Q: What does rVV10 give for trigonal MoSnS3Se (space group P3m1)?
A: The C44 is 10.65 GPa.

Task: estimate the r2SCAN result for tetragonal SnSi4Ge5 (space group I-4).
Answer: a 8.929 Å, c-axis length 5.656 Å, density 4.377 g/cm³ and mean nearest-neighbour (NN) spacing 2.423 Å

Q: What does PBE+U give for orthorhombic europium thioaluminate (space group Cccm)?
A: The volume per atom is 23.8 Å³ per atom.

Q: What does SCAN give for monoclinic AlGaAs2 (space group Cm)?
A: The calculated bandgap energy is 1.20 eV.

Q: What does r2SCAN give for hexagonal TaWS2Se2 (space group P-6m2) (remark: doubtful: it includes the strain energy of another functional's geometry)?
A: The formation energy is -0.88 eV atom⁻¹.

Q: What does PET-OMAD-S (machine-learned potential) give for monoclinic In4AlAs5 (space group Cm) (+3% uniaxial strain along [010])?
A: The volume per atom is 27.4 Å³ per atom.

Q: What does PET-OMat-S (machine-learned potential) give for monoclinic K2Ge2Br3I3 (space group Cm) (remark: without LO-TO splitting)?
A: The highest optical phonon frequency at Γ is 214 cm-1.

Task: estimate the PBEsol result for FeCoPtNi (space group Pmmm).
Answer: maximum distance from Fe to its first-shell neighbors 2.585 Å

Task: estimate the r2SCAN result for orthorhombic PdNiZn2 (space group Pmmm) (+3.6% shear strain between [100] and [001]).
Answer: calculated bandgap energy 0.00 eV

Task: estimate the PET-OMat-S (machine-learned potential) result for orthorhombic SiSe2 (space group Ibam) (remark: doubtful: it includes the strain energy of another functional's geometry).
Answer: formation energy -0.42 eV atom⁻¹
Experiment gives it a formation enthalpy of -180 kJ/mol, or -0.61 eV/atom (298 K, thermochemical tables).

Task: estimate the PBE result for rhombohedral MgCdSn2O6 (space group R3) (at 8 GPa).
Answer: ΔV/V -5.399 %

Q: What does r2SCAN give for YScSi2O7 (space group C2)?
A: The calculated bandgap energy is 5.20 eV.